formula  symmetry  system  functional  theoretical band gap [eV]  expt.
Bi2 S3  R-3m  -1.5% isotropic strain within the (0001) plane  PBEsol0  1.98  unstrained Bi2 S3 (Pnma): band gap 1.3 eV (298 K)
Ru2GeSi  P21  -  GGA-PBEsol  0.15  RuSi0.5Ge0.5 (alloy, P213): band gap 0.2 eV (electrical transport)
Al3 Co4 Fe1  P4/mmm  +1% isotropic strain within the (100) plane  PW91  0.00  -
Pt2 Si4 W3  C2/m  -  GGA-PBEsol  0.00  -